Computed values

1. sodium monosulfide (Fm3̄m, No. 225): DFT-LDA lattice constant a 6.391 Å, density 1.986 g/cm³, mean distance to the nearest neighbour 2.767 Å [measured: a = 6.539 Å (antifluorite), density = 1.856 g/cm³ (293 K)]
2. yellow indium triiodide, under biaxial strain of +3% in the (001) plane: r²SCAN+D3(BJ) lattice constant a 10.16 Å, lattice constant b 6.305 Å, lattice constant c 11.87 Å, density 4.539 g/cm³, mean distance to the nearest neighbour 2.719 Å, shortest distance from In to its first shell of neighbours 2.670 Å [measured: unstrained InI3 (monoclinic, P21/c): density = 4.69 g/cm³ (298 K)]
3. cobalt nickel silicide CoNiSi₂ (Pmn2₁, No. 31): DFT (PBE) lattice constant a 3.159 Å, lattice constant b 5.222 Å, lattice constant c 5.802 Å, density 6.030 g/cm³, mean distance to the nearest neighbour 2.279 Å
4. rubidium graphite (P6/mmm, No. 191): DFT (PBEsol) lattice constant a 4.959 Å, lattice constant c 5.566 Å, density 2.544 g/cm³, mean distance to the nearest neighbour 1.620 Å, shortest distance from Rb to its first shell of neighbours 3.130 Å, longest distance from Rb to its first shell of neighbours 3.130 Å
5. ordered Ge₀.₅SiSn₀.₅C (P3m1, No. 156): rev-vdW-DF2 lattice constant a 3.096 Å, lattice constant c 11.09 Å, density 4.899 g/cm³, mean distance to the nearest neighbour 2.053 Å
6. ZnHg₆SeTe₆ (R3m, No. 160), under biaxial strain of +1% in the (0001) plane: DFT (PBE) lattice constant a 4.673 Å, lattice constant c 78.76 Å, density 7.068 g/cm³, mean distance to the nearest neighbour 2.811 Å, shortest distance from Te to its first shell of neighbours 2.682 Å, longest distance from Te to its first shell of neighbours 2.889 Å
7. lithium calcium cadmium germanide Li₄CaCdGe₂ (R3̄m, No. 166), under biaxial strain of -1% in the (0001) plane: DFT (PBE) lattice constant a 4.585 Å, lattice constant c 23.55 Å, density 3.781 g/cm³, mean distance to the nearest neighbour 2.723 Å, shortest distance from Li to its first shell of neighbours 2.617 Å, longest distance from Li to its first shell of neighbours 3.182 Å
8. sodium molybdenum fluoride Na₃MoF₆ (Fm3̄m, No. 225), under 15 GPa: DFT (PBEsol) lattice constant a 7.863 Å, density 3.810 g/cm³, mean distance to the nearest neighbour 2.128 Å, mean distance from the Na site to its first shell of neighbours 2.617 Å
9. PbBaO₂S (P4/mmm, No. 123), under 4.5 GPa: DFT (PBE) lattice constant a 4.360 Å, lattice constant c 5.100 Å, density 6.998 g/cm³, mean distance to the nearest neighbour 2.435 Å, shortest distance from Pb to its first shell of neighbours 2.180 Å, longest distance from Pb to its first shell of neighbours 2.180 Å
10. Co-Pd compound Co₃Pd (C2/m, No. 12), ferromagnetic: DFT (PBEsol) lattice constant a 8.369 Å, lattice constant b 2.563 Å, lattice constant c 4.400 Å, density 10.16 g/cm³, mean distance to the nearest neighbour 2.454 Å, β of the conventional cell 101.1 °
11. MgSiAs2 (R-3m), +1% biaxial strain in the (0001) plane: DFT (PBEsol) lattice constant a 3.663 Å, lattice constant c 19.53 Å, density 4.440 g/cm³, mean distance to the nearest neighbour 2.608 Å, shortest distance from Mg to its first shell of neighbours 2.805 Å, longest distance from Mg to its first shell of neighbours 2.805 Å
12. Ir-Ag-Cu-In compound IrAgCuIn (Pmmm, No. 47), under biaxial strain of -2.25% in the (001) plane: DFT (r2SCAN) lattice constant a 3.747 Å, lattice constant b 3.847 Å, lattice constant c 4.269 Å, density 12.91 g/cm³, mean distance to the nearest neighbour 2.685 Å, shortest distance from Ir to its first shell of neighbours 2.685 Å
13. tantalum titanium silicide TaTiSi₂ (Cmmm, No. 65): DFT-LDA lattice constant a 3.511 Å, lattice constant b 4.452 Å, lattice constant c 7.444 Å, density 8.135 g/cm³, mean distance to the nearest neighbour 2.539 Å, shortest distance from Si to its first shell of neighbours 2.519 Å
14. Na4CoSn2 (C2/m): DFT (PBE) lattice constant a 9.078 Å, lattice constant b 5.600 Å, lattice constant c 14.42 Å, β of the conventional cell 90.20 °
15. ordered Mg₀.₅Zn₀.₅O (P3m1, No. 156), under biaxial strain of +0.5% in the (0001) plane: DFT-LDA lattice constant a 3.248 Å, lattice constant c 5.038 Å, density 4.391 g/cm³, mean distance to the nearest neighbour 1.955 Å, shortest distance from Zn to its first shell of neighbours 1.961 Å, longest distance from Zn to its first shell of neighbours 1.962 Å
16. Gd-Pd compound GdPd (Cmcm, No. 63), -1.5% uniaxial strain parallel to [010]: DFT (PBEsol) lattice constant a 3.743 Å, lattice constant b 10.36 Å, lattice constant c 4.534 Å, density 9.962 g/cm³, mean distance to the nearest neighbour 2.870 Å, shortest distance from Gd to its first shell of neighbours 2.870 Å [measured: GdPd (Cmcm): a = 3.736, b = 10.55, c = 4.548 Å (diffraction, on the paper's own axes)]
17. lithium cobalt oxide Li₈CoO₆ (P6₃cm, No. 185): DFT (PBE) lattice constant a 5.489 Å, lattice constant c 10.89 Å, density 2.459 g/cm³, mean distance to the nearest neighbour 1.904 Å, shortest distance from O to its first shell of neighbours 1.748 Å, longest distance from O to its first shell of neighbours 2.159 Å
18. Cd₂AsI (R3m, No. 160), under 2 GPa: DFT (PBE) lattice constant a 4.498 Å, lattice constant c 22.31 Å, density 5.439 g/cm³, mean distance to the nearest neighbour 2.676 Å, mean distance from the Cd site to its first shell of neighbours 2.585 Å
19. ordered In₁.₅Ga₀.₅O₃ (R3, No. 146), under biaxial strain of +2.4% in the (0001) plane: DFT (PBE) lattice constant a 5.579 Å, lattice constant c 14.13 Å, density 6.671 g/cm³, mean distance to the nearest neighbour 2.099 Å, shortest distance from O to its first shell of neighbours 2.019 Å, longest distance from O to its first shell of neighbours 2.335 Å
20. Al2O3 (Pna21), +1% biaxial strain in the (001) plane: DFT (r2SCAN) lattice constant a 4.885 Å, lattice constant b 8.394 Å, lattice constant c 8.876 Å, density 3.722 g/cm³, mean distance to the nearest neighbour 1.803 Å, shortest distance from O to its first shell of neighbours 1.749 Å [measured: Al2O3 (Pna21): a = 4.834, b = 8.31, c = 8.935 Å (diffraction, on the paper's own axes); unstrained Al2O3 (κ, Pna21): density = 3.72 g/cm³]
21. TaSbO₅ (Cmmm, No. 65), under 20 GPa: DFT (PBE) lattice constant a 7.487 Å, lattice constant b 8.061 Å, lattice constant c 7.432 Å, density 5.666 g/cm³, mean distance to the nearest neighbour 1.848 Å
22. Y₂NP (R3̄m, No. 166): DFT (PBEsol) lattice constant a 3.653 Å, lattice constant c 18.51 Å, density 5.189 g/cm³, mean distance to the nearest neighbour 2.559 Å, shortest distance from Y to its first shell of neighbours 2.500 Å, longest distance from Y to its first shell of neighbours 2.736 Å
23. ordered MnSe₀.₅Te₀.₅ (P6̄m2, No. 187), -3.6% uniaxial strain parallel to [0001]: DFT (PBEsol) lattice constant a 3.850 Å, lattice constant c 5.993 Å, density 6.832 g/cm³, mean distance to the nearest neighbour 2.650 Å, shortest distance from Mn to its first shell of neighbours 2.619 Å, longest distance from Mn to its first shell of neighbours 2.770 Å
24. Pb2SnRuO6 (P4/mmm), at 9 GPa: DFT (PBEsol) lattice constant a 3.910 Å, lattice constant c 8.021 Å, density 9.886 g/cm³, mean distance to the nearest neighbour 2.120 Å, mean distance from the Ru site to its 6 nearest neighbours 1.959 Å
25. ordered Sn₁.₅Si₃.₅C (P3m1, No. 156), under 2 GPa: DFT (PBEsol) lattice constant a 3.876 Å, lattice constant c 18.82 Å, density 3.911 g/cm³, mean distance to the nearest neighbour 2.238 Å, shortest distance from Sn to its first shell of neighbours 2.118 Å, longest distance from Sn to its first shell of neighbours 2.566 Å
26. BiAlO3 (R3m), +1% biaxial strain in the (0001) plane: DFT (PBEsol) lattice constant a 5.409 Å, lattice constant c 6.684 Å, density 8.353 g/cm³, mean distance to the nearest neighbour 1.951 Å, shortest distance from Bi to its first shell of neighbours 2.267 Å, longest distance from Bi to its first shell of neighbours 2.267 Å [measured: unstrained BiAlO3 (perovskite, R3c): density = 8.201 g/cm³ (from unit-cell volume)]
27. potassium sodium chloride K₂NaCl₃ (P3̄m1, No. 164), P3̄m1 atomic arrangement with 33% mixed pairs: DFT (PBE) lattice constant a 4.335 Å, lattice constant c 10.73 Å, density 1.974 g/cm³, mean distance to the nearest neighbour 3.044 Å
28. tungsten molybdenum silicide W₂MoSi₆ (C222, No. 21), under biaxial strain of +1% in the (010) plane: DFT (PBEsol) lattice constant a 4.622 Å, lattice constant b 7.895 Å, lattice constant c 6.659 Å, density 8.640 g/cm³, mean distance to the nearest neighbour 2.579 Å, shortest distance from Mo to its first shell of neighbours 2.588 Å
29. ordered CsCl₀.₅Br₀.₅ (P4/mmm, No. 123), under biaxial strain of -1.5% in the (001) plane: DFT (PBEsol) lattice constant a 5.790 Å, lattice constant c 4.192 Å, density 4.505 g/cm³, mean distance to the nearest neighbour 3.574 Å, shortest distance from Cl to its first shell of neighbours 3.574 Å, longest distance from Cl to its first shell of neighbours 3.574 Å
30. barium titanium tin oxide Ba₂TiSnO₆ (P4/mmm, No. 123), under biaxial strain of -1% in the (001) plane: DFT (PBE) lattice constant a 4.078 Å, lattice constant c 8.255 Å, density 6.498 g/cm³, mean distance to the nearest neighbour 2.185 Å, shortest distance from Ti to its first shell of neighbours 1.982 Å, longest distance from Ti to its first shell of neighbours 2.039 Å
31. HgSnSeTe, two-dimensional crystal: DFT (PBEsol) lattice constant a 4.381 Å, mean distance to the nearest neighbour 2.757 Å, height between the outermost atoms 5.006 Å, shortest distance from Te to its first shell of neighbours 2.714 Å, longest distance from Te to its first shell of neighbours 2.714 Å
32. ordered In₀.₅Ga₀.₅P₀.₅Sb₀.₅ (Pmm2, No. 25), under biaxial strain of -0.8% in the (001) plane: DFT (PBE) lattice constant a 4.221 Å, lattice constant b 4.285 Å, lattice constant c 6.162 Å, density 5.024 g/cm³, mean distance to the nearest neighbour 2.550 Å, shortest distance from Sb to its first shell of neighbours 2.651 Å